Simulation summary

Crystal, Symmetry, Case, Theory, Remark, Result, lab value
rock-salt NaCl, -, -, DFT (PBEsol), -, static relative permittivity 6.0, static permittivity 5.62 (static)
ZrWN2, "P-6m2, No. 187", "tin-on-zirconium substitution, 25% Sn", DFT (PBEsol), -, unit cell dimension c 4.390 Å; mean distance between the dopant and its 5 nearest neighbours 2.097 Å; relative change in volume per atom 1.382 %, -
zinc-blende CdSe, -, -, DFT (PBEsol), -, longitudinal sound speed in the polycrystalline material 3.611 km/s; transverse acoustic velocity v_T in polycrystalline form 1.665 km/s; θ_D from the mean sound velocity 183.5 K, "CdSe (P63mc): longitudinal speed of sound 3.86 km/s (single crystal, 300 K, piezoelectrically active mode), transverse speed of sound 1.622 km/s (polycrystal, 295 K, ultrasonic pulse-echo), Debye temperature 180 K"
LiAgMgC2O6, "P1, No. 1", -, DFT-LDA, doubtful: it includes the strain energy of another functional's geometry, ΔE_mix vs. R-3 Ag2MgC2O6 and R-3 Li2MgC2O6 23.41 meV atom⁻¹, -
body-centered cubic Nb, -, -, PET-OMat-S (machine-learned potential), -, V/N 18.3 A^3/atom, volume 18.56 Å³/atom (diffraction)
3C-SiC, "F-43m, No. 216", -, DFT (PBEsol), -, bulk modulus B 223 GPa, "bulk modulus 227 GPa (3C, Raman)"
hcp Ag(0001), -, 7.1 Å film, DFT (PBEsol), -, average nearest-neighbor distance 2.850 Å; film thickness (nucleus to nucleus) 4.642 Å; shortest interatomic distance d_min 2.850 Å, -
B1 PbSe, -, "neutral missing lead atom, 32-atom cell", r2SCAN meta-GGA, -, M_tot per cell 0.000 Bohr magnetons; largest atomic spin magnetic moment 0.000 Bohr magnetons, -
AlVC2(10-10), "P6_3mc, No. 186", 11.4 Å film, DFT (PBEsol), doubtful, workfunction 5.18 eV, -
In(001), "Im-3m, No. 229", 11.5 Å film, DFT (PBE), -, average nearest-neighbor distance 3.266 Å; film thickness (nucleus to nucleus) 9.284 Å; shortest interatomic distance d_min 3.265 Å, -
C54 TiGe2(001), "Fddd, No. 70", 8.7 Å film, DFT (PBEsol), -, N(E) within ~0.2 eV of E_F 0.914 states/eV per atom, -
K2ClBr, "R-3m, No. 166", "selenium-on-chlorine substitution, 25% Se", WC, -, M_tot per cell 1 Bohr magnetons; largest atomic spin magnetic moment 0.346 Bohr magnetons, -